Computed values

Experiment gives undoped MgO (Fm-3m) a band gap of 7.7 eV (direct, optical). r²SCAN+rVV10 gives N substituting for O in wurtzite MgO [P63mc] (2.78% N) a calculated largest gap near EF of 1.958 eV and a calculated E_gap (HOMO-LUMO) of 1.391 eV. DFT (PBEsol) gives neutral V_Sc in ScInAl2O6 [R3] (40-atom host supercell) a calculated largest gap near EF of 3.341 eV and a calculated E_gap (HOMO-LUMO) of 0.000 eV. Experiment gives ZnV2O6 (C2/m) a band gap of 2.09 eV (powder, diffuse reflectance). vdW-DF2 predicts that ZnV2O6 [C2] has a calculated largest gap near EF of 2.458 eV and a calculated E_gap (HOMO-LUMO) of 2.458 eV. PBE0@PBE gives neutral V_O (site 2 of 6) in Cd2SeSO8 [Pm] (24-atom host supercell) a calculated largest gap near EF of 4.692 eV and a calculated E_gap (HOMO-LUMO) of 4.692 eV.